Calculated properties

When monoclinic VWRu2Ni4Si10 [C2] is calculated with r²SCAN, the lattice parameter a is 5.523 Å, the unit-cell edge length b is 16.50 Å, the cell length c is 5.521 Å, the mass density is 6.288 g/cm3, the average nearest-neighbor distance is 2.352 Å and the conventional unit-cell parameter β is 90.64 degrees. When orthorhombic Y2Sc6SbAs7 [Imm2] is calculated with r²SCAN, the lattice parameter a is 7.976 Å, the unit-cell edge length b is 11.23 Å, the cell length c is 7.952 Å, the mass density is 5.101 g/cm3 and the average nearest-neighbor distance is 2.758 Å. When orthorhombic Co2Pd6Ni [Fmmm] (under biaxial strain of +1.5% in the (001) plane) is calculated with r²SCAN, the lattice parameter a is 3.894 Å, the unit-cell edge length b is 11.40 Å, the cell length c is 11.31 Å, the mass density is 10.78 g/cm3, the average nearest-neighbor distance is 2.604 Å and the minimum first-shell coordination distance d_min of Pd is 2.599 Å. When tetragonal Ca2BiI [P4/mmm] is calculated with PBEsol, the lattice parameter a is 4.573 Å, the cell length c is 6.290 Å, the mass density is 5.252 g/cm3 and the average nearest-neighbor distance is 3.145 Å. We ran PBEsol on tetragonal FeCo5Al4 [P4/mmm] (pressurized to 10 GPa) and found that its lattice parameter a is 2.779 Å, its cell length c is 13.88 Å, its mass density is 7.102 g/cm3, its average nearest-neighbor distance is 2.399 Å, its minimum first-shell coordination distance d_min of Al is 2.407 Å and its longest Al–neighbour distance in the first coordination sphere is 2.425 Å. We ran HSE06+D3 on trigonal TiZr3S4Se4 [P3m1] ([1-100] axis strained uniaxially by -1%) and found that its lattice parameter a is 7.263 Å, its cell length c is 6.119 Å, its mass density is 4.520 g/cm3, its average nearest-neighbor distance is 2.522 Å, its minimum first-shell coordination distance d_min of S is 2.443 Å and its longest S–neighbour distance in the first coordination sphere is 2.540 Å. We ran r²SCAN on Ti3C2N [Immm] and found that its lattice parameter a is 3.040 Å, its unit-cell edge length b is 4.294 Å, its cell length c is 9.133 Å, its mass density is 5.059 g/cm3, its average nearest-neighbor distance is 2.144 Å and its minimum first-shell coordination distance d_min of C is 2.143 Å. We ran r2SCAN+rVV10 on pyrochlore lead metastannate and found that its lattice parameter a is 10.61 Å, its mass density is 8.327 g/cm3, its average nearest-neighbor distance is 2.167 Å and its minimum Pb–neighbor distance d_min is 2.598 Å. Measurements on it find a = 10.719 Å (diffraction). Measurements on PbSnO3 (phase not stated) find a density of 8.1 g/cm³. When tetragonal U4Ir4TlIn [P4/m] (under biaxial strain of +1.5% in the (001) plane) is calculated with PBEsol, the lattice parameter a is 7.766 Å, the cell length c is 3.367 Å, the mass density is 16.68 g/cm3, the average nearest-neighbor distance is 2.820 Å, the minimum first-shell coordination distance d_min of In is 2.999 Å and the longest In–neighbour distance in the first coordination sphere is 3.367 Å. We ran r²SCAN on rhombohedral In2Ga3P3Sb2 [R3m] and found that its lattice parameter a is 4.166 Å, its cell length c is 51.53 Å, its mass density is 4.986 g/cm3 and its average nearest-neighbor distance is 2.495 Å. We ran r²SCAN on monoclinic Ba2InSbP [P2_1/m] (pressurized to 0.5 GPa) and found that its lattice parameter a is 8.178 Å, its unit-cell edge length b is 4.591 Å, its cell length c is 10.17 Å, its mass density is 5.033 g/cm3 and its average nearest-neighbor distance is 2.854 Å. When CdI2-type nickel(IV) oxide is calculated with HSE06+D3, the lattice parameter a is 2.761 Å, the mass density is 4.978 g/cm3, the average nearest-neighbor distance is 1.846 Å, the minimum first-shell coordination distance d_min of Ni is 1.846 Å and the longest Ni–neighbour distance in the first coordination sphere is 1.846 Å. When nitronium nitrate (N2O5) [P63/mmc] (at 2 GPa) is calculated with HSE06+D3, the lattice parameter a is 5.358 Å, the cell length c is 6.253 Å, the mass density is 2.308 g/cm3, the average nearest-neighbor distance is 1.194 Å, the minimum first-shell coordination distance d_min of N is 1.122 Å and the longest N–neighbour distance in the first coordination sphere is 1.249 Å. Experiment gives N2O5 (P63/mmc) at ambient pressure a = 5.45, c = 6.66 Å (293 K). Experiment gives N2O5 (hexagonal, P63/mmc) at ambient pressure a density of 2 g/cm³ (291 K). We ran PBEsol on cubic MgZn3Se4 [P-43m] and found that its lattice parameter a is 5.713 Å, its mass density is 4.776 g/cm3 and its average nearest-neighbor distance is 2.463 Å. When monoclinic BaAl2ZrO6 [P2_1/c] (under biaxial strain of +2.4% in the (001) plane) is calculated with r²SCAN, the lattice parameter a is 5.650 Å, the unit-cell edge length b is 5.324 Å, the cell length c is 10.38 Å, the mass density is 4.496 g/cm3, the average nearest-neighbor distance is 1.877 Å and the minimum first-shell coordination distance d_min of Zr is 2.013 Å. When rhombohedral Hf2ZrN2 [R3m] (pressurized to 2.5 GPa) is calculated with r²SCAN, the lattice parameter a is 3.207 Å, the cell length c is 23.36 Å, the mass density is 11.41 g/cm3, the average nearest-neighbor distance is 2.262 Å, the minimum first-shell coordination distance d_min of Zr is 2.321 Å and the longest Zr–neighbour distance in the first coordination sphere is 2.321 Å.